Calculated properties

crystal & symmetry & system & functional & remark & volume [Å³/atom] & expt. \\
\hline
CSi5 & Imm2 & at 2 GPa & PBEsol & - & 15.9 & - \\
SrPb3 & Pm-3m, no. 221 & +2% equibiaxial strain in (111) & SCAN & - & 31.8 & unstrained SrPb3 (P4/mmm): volume = 30.84 Å³/atom (diffraction) \\
TiTaNbC3 & P3m1, no. 156 & - & PBE & - & 10.9 & - \\
ZrTi7N4 & Amm2 & -3% uniaxial strain along [001] & RPBE & - & 13.0 & - \\
SrCaZrTiO6 & I-4, no. 82 & - & MACE-MPA-0 (machine-learned potential) & - & 12.9 & - \\
SrBeTiPb2 & P4/nmm, no. 129 & +0.75% equibiaxial strain in (001) & PET-OMat-S (machine-learned potential) & - & 25.1 & - \\
ordered MgS0.4Se0.6 & I-4m2, no. 119 & - & PET-OMat-S (machine-learned potential) & - & 25.4 & - \\
WAsBr & P63mc, no. 186 & - & optB86b-vdW & - & 20.4 & - \\
anti-ThCr2Si2-type Er2BiO2 & - & under 8 GPa & MACE-MPA-0 (machine-learned potential) & - & 18.7 & - \\
SnSi2C3 & I-4m2, no. 119 & -1.2% equibiaxial strain in (001) & LDA & - & 11.5 & - \\
AlB7P8 & Pmm2 & - & r²SCAN+D3(BJ) & - & 16.9 & - \\
Pb2ZrTiO6 & I4/m & - & PBE & - & 13.5 & - \\
SbGa3AlP5 & R3m & - & r2SCAN & - & 22.1 & - \\
InAlP2 & P3m1 & - & GFN1-xTB (tight binding) & - & 24.0 & - \\
Ge2ZrTiO8 & P2 & -1.5% biaxial strain in the (001) plane & r2SCAN & - & 11.5 & - \\
berlinite (AlPO4) & - & -0.8% equibiaxial strain in (11-20) & r2SCAN & - & 12.8 & unstrained AlPO4 (P3121): volume = 12.89 Å³/atom (diffraction) \\
AlBNAs & P-6m2, no. 187 & - & PBE+D3 & - & 15.7 & - \\
BaSrZrNbO6 & F-43m & - & PBEsol & - & 13.8 & - \\
NiClI & R3m, no. 160 & - & PBE+D3(BJ) & - & 23.8 & - \\
Pd3NiGeSi3 & Pm, no. 6 & - & optB88-vdW & - & 15.0 & - \\
ordered Zr0.75Hf0.25O2 & Amm2, no. 38 & -1.5% equibiaxial strain in (001) & PBEsol & - & 10.8 & - \\
Ti2SiGe & Pmmm & +3% biaxial strain in the (001) plane & PBEsol & - & 15.1 & - \\
Ba2TiSnO6 & P4mm & -2% biaxial strain in the (001) plane & rigid-ion Morse (force field) & doubtful & 13.1 & - \\
HfGeSi2O8 & P3m1, no. 156 & under 4.5 GPa & MACE-MPA-0 (machine-learned potential) & - & 20.4 & - \\
GeSi2 & C2/m, no. 12 & +1.2% axial strain in the [100] direction & GFN1-xTB (tight binding) & - & 22.9 & - \\
Te & Pm-3m & -3% uniaxial strain along [110] & rSCAN & - & 32.2 & unstrained Te (P3121): volume = 34.00 Å³/atom (diffraction) \\
SbNbTe4 & P-6m2, no. 187 & +1.2% axial strain in the [1-100] direction & PBE+D3(BJ) & - & 27.7 & - \\
Mg2Zn5O7 & Cm, no. 8 & - & rigid-ion Morse (force field) & - & 11.8 & - \\
orthorhombic tridymite (SiO2) & C2221, no. 20 & -0.75% axial strain in the [100] direction & non-SCC DFTB (tight binding) & - & 13.8 & unstrained SiO2 (C2221): volume = 15.08 Å³/atom (diffraction) \\
TiNbO4 & I-4m2, no. 119 & under 5 GPa & PBEsol & - & 11.6 & - \\
TaWCo6 & P-6m2, no. 187 & - & PBEsol & doubtful & 11.3 & - \\
W2MoReS8 & Pmm2, no. 25 & +0.75% axial strain in the [100] direction & PBE+D3(BJ) & - & 17.4 & - \\